Calculated properties

| formula | symmetry | case | experimental value | theory | remark | result |
|---|---|---|---|---|---|---|
| BaCu₆As₂ | P4/mmm | - | - | r2SCAN+rVV10 | - | ΔEf -0.34 eV/atom |
| Mg₃ZrCu₈ | P3m1 | - | - | the RPA on formation and cohesion (on r2SCAN's orbitals) | from hcp Zr | ACFDT-RPA formation energy -0.14 eV/atom |
| Rb₂AgVS₄ | Fddd | - | - | hybrid DFT (HSE06) | - | computed bandgap 2.36 eV |
| K₂Fe₅Se₅ | I4/m | - | - | DFT (r2SCAN) | - | ΔEf -0.66 eV/atom |
| half-Heusler MgPtSn | - | - | - | DFT (r2SCAN) | - | ΔEf -0.73 eV/atom |
| Cu3Sn | P63/mmc | - | Cu3Sn (Pmmn): bulk modulus = 113.8 GPa (ultrasonic pulse-echo) | the RPA on the bulk modulus (on r2SCAN's orbitals) | - | B_RPA 123 GPa |
| CrMoSe₄ | P-6m2 | - | - | r2SCAN+rVV10 | - | net magnetic moment μ 0.00 μ_B/atom |
| Sb2O3 | Pccn | (100) surface | - | DFT (r2SCAN) | - | ionization potential (IP) 5.43 eV |
| BaSi₆ON₈ | Imm2 | - | - | DFT (r2SCAN) | - | net magnetic moment μ 0.00 μ_B/atom |
| Cs2VSe3 | Cmcm | - | - | DFT (r2SCAN) | - | volume 34.6 Å3/atom |
| In8SbP7 | F-43m | - | - | r2SCAN+rVV10 | - | volume 26.5 Å3/atom |
| NiAsO₃ | P2₁/c | - | - | r2SCAN+U | - | computed smallest direct band-gap energy Eg,dir 2.72 eV |
| Fe₅Ga₂Si | C2/m | - | - | DFT (r2SCAN) | - | ΔEf -0.06 eV/atom |
| wurtzite GaAs | P6₃mc | - | GaAs (phase not stated): band gap = 1.42 eV (crystalline material) | GW (G0W0@HSE06) | - | computed bandgap 1.64 eV |
| ZrSnO₄ | Cmmm | - | - | hybrid DFT (HSE06) | - | computed bandgap 3.96 eV |
| CsAlS₂ | C2/c | - | - | AFQMC on cohesion (against r2SCAN) | - | AFQMC correction to E_coh 0.08 eV/atom |
| CaFeO(AsO₄) | C2/c | - | - | r2SCAN+U | - | largest atom-resolved magnetic moment 3.83 μ_B; μ0M 0.00 T; magnetic energy difference ΔE = E_other − EFM (lowest-energy other order) -140 meV per magnetic atom |
| Mn₅Ge₃(0001) | P6₃/mcm | - | - | DFT (r2SCAN) | - | E_vac − EF 3.99 eV |
| C36 Laves phase TiCo₂ | - | - | - | DFT (r2SCAN) | - | ΔEf -0.22 eV/atom |
| Co₃Ga₂Ge(1 3 1) | Cmmm | - | - | DFT (r2SCAN) | - | E_vac − EF 4.68 eV |
| BaPd₃P₂(0 0 1) | C2/m | - | - | DFT (r2SCAN) | - | E_vac − EF 1.67 eV |
| Ti₂ZnAl | P4/mmm | - | - | DFT (r2SCAN) | - | computed bandgap 0.00 eV |
| BaZnOSe | Cmcm | - | - | r2SCANh | - | net magnetic moment μ 0.00 μ_B/atom |
| LiPdGa₂ | Fm-3m | - | - | r2SCAN+rVV10 | - | net magnetic moment μ 0.00 μ_B/atom |